Calculated properties

orthorhombic Al3NiGd (Pnma, orthorhombic) was studied in PBE+U, where its magnetization M equals 1.47 μB/atom.
Within PET-OMat-S (machine-learned potential), rhombohedral AlCu2Co (R3m, rhombohedral) is found to have a frequency of the lowest Γ-point optical mode (negative values denote imaginary frequencies) of 91.01 cm^-1.
Within MS2, cubic CsSnI3 (Pm-3m) (remark: doubtful: the gap is so narrow that the bands may be crossed or inverted) is found to have a calculated energy gap of 0.12 eV.
Within revPBE, a sheet of CrI2 is found to have a VBM depth below vacuum of 4.72 eV.
MnFeSb (P4/nmm) was studied in DFT-PBE, where its magnetization M equals 0.00 μB/atom.
Ba2SnTiO6 (P4/mmm) (+1% biaxial strain in the (110) plane) was studied in DFT-PBE, where its calculated energy gap equals 1.48 eV.
trigonal Te2SeO9 (P-3m1, trigonal) (at 12 GPa) was studied in DFT-PBE, where its lattice constant a equals 5.212 Å, its c-axis length equals 6.382 Å, its crystal density equals 5.289 g/cm³, its nearest-neighbor distance averaged over all atoms equals 1.813 Å, its distance from selenium to the closest atom in its first coordination shell equals 1.773 Å and its maximum distance from Se to its first-shell neighbors equals 1.773 Å.
Within DFT-PBE, LaB12Pb (P4/mmm) (-1% biaxial strain in the (001) plane) is found to have a calculated energy gap of 0.00 eV.
rock-salt SrO (Fm-3m) was studied in rigid-ion Morse (force field), where its relative energy E_rel (reference: P63/mmc structure) equals -89.19 meV per atom.
Within EAM (force field), NiAg (R-3m) is found to have a cell volume per atom of 14.6 Å3/atom.
Within GFN1-xTB (tight binding), bcc Ti is found to have a cell volume per atom of 17.8 Å3/atom. As measured, Ti (Im-3m) has a volume of 17.68 Å³/atom (298 K, diffraction).
Within DFT-PBE, orthorhombic Zr2LaKO6 (Pmma, orthorhombic) is found to have a calculated Eg^dir of 3.446 eV.
InBi (Immm) was studied in DFT-PBEsol, where its lattice constant a equals 3.269 Å, its b-axis lattice constant equals 5.719 Å, its c-axis length equals 6.209 Å, its crystal density equals 9.263 g/cm³, its nearest-neighbor distance averaged over all atoms equals 3.105 Å and its shortest interatomic distance involving Bi equals 3.105 Å.
Within DFT (LDA), orthorhombic GaIn2NAs2 (Imm2, orthorhombic) is found to have a cell volume per atom of 21.1 Å3/atom.
Within DFT-PBE, trilayer nickelate Ni3La4O8 ((001) biaxial strain, ε = +1%) is found to have a magnetization M of 0.11 μB/atom.
Within SCAN, tetragonal V2AgLaO6 (P4/mmm, tetragonal) (at 8 GPa) is found to have a N(E) within ~0.2 eV of EF of 0.230 states/eV per atom, a spin polarization ratio near the Fermi energy of 98.75 % and a maximum site-projected spin moment of 1.043 Bohr magnetons.
hexagonal SnCdSc2O6 (P-6m2, hexagonal) was studied in MACE-MPA-0+D3(BJ) (machine-learned potential), where its frequency of the lowest Γ-point optical mode (negative values denote imaginary frequencies) equals -223.4 cm^-1.
tetragonal NbHfBa2O6 (P4/mmm, tetragonal) was studied in DFT (r2SCAN) (remark: without LO-TO splitting), where its maximum zone-center phonon frequency (no LO-TO splitting) equals 676 cm^-1.
A two-dimensional crystal of GeSSe (isotropic in-plane strain of -1%) was studied in PBE+D3(BJ), where its energy difference ΔE with respect to the unstrained lattice equals 2.548 meV per atom and its average in-plane stress (tensile positive) equals -0.981 N/m.
Within MACE-MPA-0+D3(BJ) (machine-learned potential), orthorhombic TaSbO5 (Pmc2_1, orthorhombic) (remark: doubtful; without LO-TO splitting) is found to have a maximum zone-center phonon frequency (no LO-TO splitting) of 914 cm^-1.
ZnHgSSe (Pmm2) (-1.5% biaxial strain in the (001) plane) was studied in MACE-MPA-0 (machine-learned potential), where its energy difference ΔE with respect to the unstrained lattice equals 1.880 meV per atom and its mean in-plane stress σ∥ (positive = tensile) equals -0.810 GPa.
Within HSE06@PBE, Na2PdC2 (P-3m1) (at 10 GPa) is found to have a calculated Eg^dir of 1.788 eV. In experiments on Na2PdC2 (P-3m1) at ambient pressure, the smallest direct gap is 2.09 eV (powder, diffuse reflectance).
monoclinic Sc2PCl2Br (P2/m, monoclinic) was studied in rev-vdW-DF2, where its calculated energy gap equals 1.24 eV.
Within DFT-PBEsol, rhombohedral TiScO3 (R-3c, rhombohedral) is found to have a cell volume per atom of 10.7 Å3/atom.